DFT results

HSE06 run on BeZnS2 [P3m1, no. 156] finished: computed smallest direct gap = 4.535 eV
PET-OMAD-S (machine-learned potential) run on SrCu2Se2 [I4/mmm, no. 139] finished: volume = 19 Å³ per atom
r2SCAN run on cubic BAs, under biaxial strain of -1.2% in the (001) plane finished: volume = 13 Å³ per atom [measured: unstrained BAs (F-43m): volume 13.63 Å³/atom (diffraction)]
MACE-MPA-0+D3(BJ) (machine-learned potential) run on zinc-blende BeSe [F-43m, no. 216], 10 GPa finished: volume = 16 Å³ per atom
PBEsol run on B1 NaBr finished: shear modulus (Hill average) = 12.16 GPa, Young's modulus (Hill average) = 30.71 GPa, elastic constant C11 = 45.62 GPa, elastic constant C12 = 9.52 GPa, elastic constant C44 = 9.29 GPa, highest zone-centre vibration of the computed cell = 151.3 cm⁻¹ [measured: shear modulus 11.6 GPa, Young's modulus 29 GPa, C11 40.1 GPa (295 K), C12 9.7 GPa (rock-salt, single crystal, 293 K), C44 10.17 GPa (single crystal, 240 K)]
r2SCAN run on TaVC [P3m1, no. 156] finished: elastic constant C13 = 130.1 GPa, elastic constant C33 = 480.2 GPa, elastic constant C44 = 95.76 GPa, Drude plasma energy (mean over directions) = 2.965 eV, Drude plasma energy (in the basal plane) = 2.866 eV, Drude plasma energy (along c) = 3.154 eV
PBEsol run on hexagonal diamond Si [P6_3/mmc, no. 194], under biaxial strain of +3% in the (0001) plane finished: elastic constant C33 = 192.8 GPa, elastic constant C44 = 47.00 GPa, energy relative to the unstrained cell = 24.06 meV/atom, mean in-plane stress, positive in tension = 6.123 GPa, Poisson's ratio (Hill average) = 0.191, longitudinal speed of sound in a polycrystal = 8.305 km/s [measured: unstrained Si (Fd-3m): Poisson's ratio 0.23 (polycrystal), longitudinal speed of sound 8.43 km/s (approximate, anisotropic)]
r2SCAN run on Na2F [P-3m1] finished: density of states within about 0.2 eV of the Fermi level = 0.141 states/eV per atom, Drude plasma energy (mean over directions) = 3.965 eV, Drude plasma energy (in the basal plane) = 4.828 eV, Drude plasma energy (along c) = 0.743 eV, resistivity times mean free path, ρλ (mean over directions) = 28.44 10⁻¹⁶ Ω m², resistivity times mean free path, ρλ (in the basal plane) = 19.18 10⁻¹⁶ Ω m²
LDA run on rock-salt RbI finished: computed band gap = 3.7 eV [measured: band gap 6.3 eV (NaCl structure)]
LDA run on TiHfCN [P3m1, no. 156] finished: density of states within about 0.2 eV of the Fermi level = 0.394 states/eV per atom, mean Fermi velocity = 4.052 10⁵ m/s
PET-OMAD-S (machine-learned potential) run on rhombohedral GeTe, 3 GPa finished: shear modulus (Hill average) = 29.50 GPa, Young's modulus (Hill average) = 74.78 GPa, elastic constant C11 = 104.7 GPa, elastic constant C12 = 27.38 GPa, elastic constant C13 = 42.54 GPa, elastic constant C33 = 59.25 GPa [measured: GeTe (R3m) at ambient pressure: shear modulus 20 GPa (resonant ultrasound spectroscopy at room temperature), Young's modulus 50.9 GPa (resonant ultrasound spectroscopy at room temperature)]
r2SCAN run on PdCd [P4/mmm] finished: elastic constant C13 = 120.5 GPa, elastic constant C33 = 153.7 GPa, elastic constant C44 = 70.97 GPa, Poisson's ratio (Hill average) = 0.354, longitudinal speed of sound in a polycrystal = 4.165 km/s, transverse speed of sound in a polycrystal = 1.978 km/s
GLLB-SC run on MgO finished: computed band gap = 8.2 eV [measured: band gap 8.0 eV (NaCl type)]
PBEsol run on Ta2CoNi [Pmmm, no. 47] finished: density of states within about 0.2 eV of the Fermi level = 0.985 states/eV per atom, mean Fermi velocity = 3.993 10⁵ m/s, shear modulus (Hill average) = 58.82 GPa, Young's modulus (Hill average) = 162.8 GPa, Drude plasma energy (mean over directions) = 6.171 eV, resistivity times mean free path, ρλ (mean over directions) = 6.158 10⁻¹⁶ Ω m²
PBEsol run on B2 TiRu finished: density of states within about 0.2 eV of the Fermi level = 0.268 states/eV per atom, mean Fermi velocity = 6.644 10⁵ m/s, Drude plasma energy (mean over directions) = 4.945 eV, resistivity times mean free path, ρλ (mean over directions) = 14.67 10⁻¹⁶ Ω m²
LDA run on gamma-TiAl, under uniaxial strain of -2.4% in the [110] direction finished: volume = 15 Å³ per atom
PBEsol run on L12 LaSn3 [Pm-3m, no. 221], constrained to the LaPb3 lattice finished: mean distance to the nearest neighbour = 3.451 Å, mean distance from the Sn site to its 12 nearest neighbours = 3.451 Å
PET-OMAD-S (machine-learned potential) run on TiPdSi [F-43m, no. 216] finished: formation energy = -0.7 eV per atom
PBE run on ferroelectric LiNbO3 [R3c, no. 161] finished: volume = 11 Å³ per atom [measured: volume 10.62 Å³/atom (diffraction)]
LDA run on HfMoSi [P3m1] finished: volume = 17 Å³ per atom
PBE run on calcite-type GaBO3 [R-3c, no. 167] (remark: doubtful) finished: hole mass (harmonic mean over directions) = 1.359 m_e
PBEsol run on L12 TiPd3, constrained to the TiZn3 lattice finished: mean distance to the nearest neighbour = 2.727 Å, mean distance from the Pd site to its 12 nearest neighbours = 2.727 Å
LDA run on NiAgIr2 [P4/mmm, no. 123] (remark: without LO-TO splitting) finished: highest zone-center phonon frequency = 246 cm⁻¹
HSE03 run on cuprite Cu2O, under uniaxial strain of +1% in the [001] direction finished: computed smallest direct gap = 1.811 eV [measured: unstrained Cu2O (Pn-3m): band gap 2.1 eV (direct)]